Simulation summary

When rock-salt InN in No. 225 is calculated with DFT-r2SCAN, the G_H is 108.8 GPa, the isotropic Young's modulus in the Voigt–Reuss–Hill (VRH) scheme is 274.0 GPa, the C11 is 296.4 GPa, the C12 is 135.7 GPa and the C44 is 133.4 GPa.
When MoWNb in No. 156 (at 6 GPa) is calculated with PW91, the atomic volume is 16.1 Å³/atom.
When a 2D slab of SnTiS₄ (+3% biaxial strain in its plane) is calculated with DFT-PBE, the calculated band gap E_g is 0.27 eV.
When NbTaLi₂O₆ in No. 83 (at 2 GPa) is calculated with DFT-PBEsol, the atomic volume is 11.1 Å³/atom.
When Al4AsSb3 in I-42m (+2.4% biaxial strain in the (001) plane) is calculated with PBE0@PBE, the calculated direct band gap is 1.966 eV.
When TaLuO₄ in No. 113 is calculated with DFT-PBEsol, the energy relative to the ordered Cmmm structure is -47.13 meV per atom.
We ran DFT-PBEsol on cubic SrF₂ in No. 225 (-2.25% biaxial strain in the (001) plane) and found that its calculated density is 4.472 g/cm^3, its mean nearest-neighbor separation is 2.475 Å, its minimum distance from F to its nearest neighbors is 2.475 Å, its distance from F to its farthest first-shell neighbor is 2.475 Å and its out-of-plane strain ε_⊥ for the (001) orientation is 1.779 %. When unstrained SrF2 (fluorite, Fm-3m) is measured, the density is 4.277 g/cm³ (298 K, X-ray).
We ran DFT-PBEsol on MgCdTe2 in P4/mmm (-1.5% uniaxial strain along [001]) (remark: without LO-TO splitting) and found that its highest-frequency Γ mode without LO–TO splitting is 194 cm-1.
We ran PBE+U on Hf9MnO20 in C2/m and found that its net magnetic moment μ is 0.10 μB/atom.
When Mg₃Hg₃SeTe₅ in No. 156 is calculated with DFT-r2SCAN, the heat of formation is -0.65 eV per atom.
When Al₂Ga₂Sb₃As in No. 6 is calculated with PBE+D3 (remark: doubtful: it includes the strain energy of another functional's geometry), the energy relative to the ordered Fmm2 structure is -0.792 meV per atom.
We ran TPSS on AlTa₃C₂ MAX phase (+2% biaxial strain in the (0001) plane) and found that its electronic DOS in a window of about ±0.4 eV centered on the Fermi energy is 0.255 states/eV per atom.
We ran rev-vdW-DF2 on AlGaBAs₃ in No. 8 and found that its average distance from the As site to the atoms in its nearest-neighbour shell is 2.303 Å.
When Mg₃GeO₄ in No. 8 (+3% biaxial strain in the (010) plane) is calculated with rev-vdW-DF2, the atomic volume is 11.4 Å³/atom.
We ran DFT-r2SCAN on LiKS₂ in No. 156 and found that its electron band mass is 0.64 m_0.
We ran DFT (LDA) on cubic ReO3 in Pm-3m (remark: doubtful) and found that its electronic DOS in a window of about ±0.2 eV centered on the Fermi energy is 0.205 states/eV per atom.
When Nb₂TaN₃ in No. 71 is calculated with DFT-PBEsol, the electronic DOS in a window of about ±0.2 eV centered on the Fermi energy is 0.460 states/eV per atom.
When SnZnN₂ in No. 156 is calculated with revPBE+D3(BJ), the G_H is 49.47 GPa, the isotropic Young's modulus in the Voigt–Reuss–Hill (VRH) scheme is 131.3 GPa, the C11 is 205.8 GPa, the C12 is 104.2 GPa, the C13 is 75.25 GPa and the C33 is 217.2 GPa.
When WSSe in P-6m2 is calculated with GFN1-xTB (tight binding), the atomic volume is 17.9 Å³/atom.
We ran DFT (LDA) on NaGa4 in I4/mmm (+0.5% uniaxial strain along [001]) and found that its atomic volume is 18.7 Å³/atom. Experimentally, unstrained NaGa4 (I4/mmm) has a volume of 20.17 Å³/atom (diffraction).
We ran DFT-r2SCAN on SnCdO₂ in No. 99 and found that its atomic volume is 17.3 Å³/atom.
When Nb2Sn2S5Se3 in Cm is calculated with rev-vdW-DF2, the atomic volume is 23.4 Å³/atom.
When InLiB₂Si₂ in No. 164 (at 3 GPa) is calculated with DFT (LDA), the electronic DOS in a window of about ±0.2 eV centered on the Fermi energy is 0.228 states/eV per atom.
We ran DFT-PBE on Ta₂ScYO₈ in No. 3 (remark: doubtful) and found that its directional harmonic mean hole mass ⟨1/m_h*⟩⁻¹ is 2.681 m_0.
When AlGa₄P₅ in No. 44 is calculated with revPBE+D3(BJ), the directional harmonic mean hole mass ⟨1/m_h*⟩⁻¹ is 0.238 m_0.
We ran DFT-PBE on ilmenite-type SnCdO₃ and found that its calculated direct band gap is 1.327 eV. In the lab, SnCdO3 (R-3) shows a band gap of 3.07 eV (ilmenite).
When CuAlO2 in P3m1 is calculated with SevenNet-0 (machine-learned potential), the bulk modulus B_0 is 117 GPa. In experiments on CuAlO2 (R-3m), the bulk modulus is 200 GPa (high-pressure X-ray diffraction).
When AlSiGeNbO₈ in No. 119 is calculated with DFT-r2SCAN, the heat of formation is -2.61 eV per atom.
We ran B3PW91 on Ag₂S in No. 225 (remark: doubtful: the run may have ended in a false, metastable or unconverged electronic or spin state) and found that its calculated direct band gap is 0.549 eV. Measurements on Ag2S (P21/c) find a band gap of 0.9 eV (300 K).
When Al₂Zr₅C₃ in No. 166 (-3% biaxial strain in the (0001) plane) is calculated with DFT-PBEsol, the out-of-plane strain ε_⊥ for the (0001) orientation is 1.803 %.
We ran DFT-PBEsol on Al₆CoIr₃ in No. 156 and found that its electronic DOS in a window of about ±0.2 eV centered on the Fermi energy is 0.575 states/eV per atom.
When NiW in No. 123 (+0.8% biaxial strain in the (001) plane) is calculated with DFT (LDA), the calculated band gap E_g is 0.00 eV.